ordered Rb0.5K0.5LiTe in No. 99 was studied in DFT-PBEsol, where its volume equals 30.2 Å³ per atom. Within r2SCAN+D3(BJ)-ATM+SOC, MgYIr2Ga2 in No. 164 is found to have a volume of 17.4 Å³ per atom. Within DFT-PBEsol, ordered In0.25Al0.25Ga0.5Sb0.75As0.25 in No. 6 is found to have a volume of 28.7 Å³ per atom. Within DFT (LDA), NaAg2BiCl6 in R3 is found to have a volume of 24.0 Å³ per atom. ordered K0.5Na0.5CdAs in No. 99 was studied in DFT (r2SCAN), where its volume equals 25.9 Å³ per atom. BaCrF6 in No. 166 (at 12 GPa) was studied in DFT-PBEsol, where its volume equals 11.9 Å³ per atom. In experiments on BaCrF6 (R-3m) at ambient pressure, the volume is 13.83 Å³/atom (diffraction). Within PET-MAD-S 1.6 (machine-learned potential), LiC2HO2 in P-1 (-1.5% uniaxial strain along [100]) is found to have a volume of 9.7 Å³ per atom. As measured, unstrained LiC2HO2 (P-1) has a volume of 9.79 Å³/atom (120 K, diffraction). Within DFT (r2SCAN), Zn2HfO4 in No. 12 is found to have a volume of 12.7 Å³ per atom. Within DFT (LDA), Sn2Si2CGe3 in No. 38 is found to have a volume of 20.5 Å³ per atom. Co3NiAl8 in No. 221 was studied in hybrid DFT (HSE06), where its volume equals 14.7 Å³ per atom. Within OFR2, AlPO4 in Cmmm is found to have a volume of 8.1 Å³ per atom. In experiments on AlPO4 (P3121), the volume is 12.86 Å³/atom (diffraction). HfNbMo3 in No. 160 was studied in DFT-PBEsol, where its volume equals 16.6 Å³ per atom.